the filling of voids (a learned potential's choice of filling) predicts that Co$_{2}$MgO$_{8}$V$_{2}$ (#12) has a lithium atoms accommodated per host formula unit of 1. HSE06 gives double perovskite Br$_{6}$Cs$_{2}$CuIn a calculated energy band gap of 0.44 eV. DD-r²SCANH with spin-orbit coupling predicts that BaBi$_{2}$O$_{6}$ (#162) has a difference between the lowest direct and fundamental band gaps (E$_{dir}$ − E$_{g}$) in DD-r2SCANH of 0.02 eV. r2SCAN gives Fe$_{7}$HRh (#8) a magnetic moment per atom of 2.19 μB per atom. PBE gives NiPtS$_{2}$ (#84) a density of 8.19 g/cm3, a cohesive energy of 4.47 eV/atom and a total density of states (TDOS) at E$_{F}$ of 0.19 per eV per atom. r2SCAN predicts that NaSbN2 (R-3m) has a mean atomic volume of 12.5 Å³/atom. r²SCAN+rVV10 gives InMg$_{2}$NaTe$_{4}$ (#7) a density of 4.08 g/cm3 and a cohesive energy of 3.03 eV/atom. r²SCAN+rVV10 gives Ni2TlGe2 (I4/mmm) a mean atomic volume of 18.5 Å³/atom. r²SCAN+U gives CdMn4O5 (I-4) a mean atomic volume of 13.8 Å³/atom. r²SCAN+D4 gives Bi$_{5}$ITe$_{4}$ (#160) a density of 7.63 g/cm3, an E$_{hull}$ (compound itself excluded from the hull) of 14 meV/atom and a total density of states (TDOS) at E$_{F}$ of 0.02 per eV per atom. r²SCAN+rVV10 gives VCl$_{2}$·2H$_{2}$O (#63) a mean atomic volume of 11.7 Å³/atom. r2SCAN predicts that CaEuO$_{6}$Ti$_{2}$ (#65) has a ΔH$_{f}$ of -3.44 eV/atom. PBE predicts that LiSr2Mg2N3 (P63/mmc) has a mean atomic volume of 14.7 Å³/atom. r2SCAN gives LaYS3 (Cmcm) a calculated energy band gap of 1.16 eV. Measurements on LaYS3 (P21/m) find a band gap of 2.0 eV (at an unstated temperature). r²SCAN+rVV10 predicts that IMnS (#59) has a magnetic moment per atom of 1.33 μB per atom. r²SCAN+rVV10 predicts that Co$_{2}$Si$_{2}$Ta$_{3}$Te$_{2}$ (#160) has a density of 9.24 g/cm3, an E$_{hull}$ (compound itself excluded from the hull) of 187 meV/atom, a cohesive energy of 5.93 eV/atom and a total density of states (TDOS) at E$_{F}$ of 0.45 per eV per atom. r²SCAN+rVV10 predicts that VO(PO4) (P4/nmm) has a density of 3.38 g/cm3, an E$_{hull}$ (compound itself excluded from the hull) of 21 meV/atom and a cohesive energy of 5.70 eV/atom. r²SCAN+rVV10 predicts that FKO$_{2}$Ti (#123) has a mean atomic volume of 12.1 Å³/atom. r2SCAN predicts that Au$_{2}$Ge$_{2}$Th (#12) has a magnetic moment per atom of 0.00 μB per atom. r2SCAN gives Cs2MnCrO4 (I-4) a ΔH$_{f}$ of -1.98 eV/atom. HSE06 predicts that Fe$_{3}$O$_{6}$Ti (#1) has an electronic band gap at the HSE06 level of 1.31 eV. LAK predicts that KBeP (P-6m2) has a density of 2.11 g/cm3 and an E$_{hull}$ (compound itself excluded from the hull) of 37 meV/atom. r²SCAN+rVV10 gives Tl2Pt3S4 (P42/m) a density of 9.44 g/cm3 and a cohesive energy of 4.39 eV/atom. r2SCAN gives Br$_{2}$NbS$_{2}$Tc (#44) a mean atomic volume of 21.4 Å³/atom.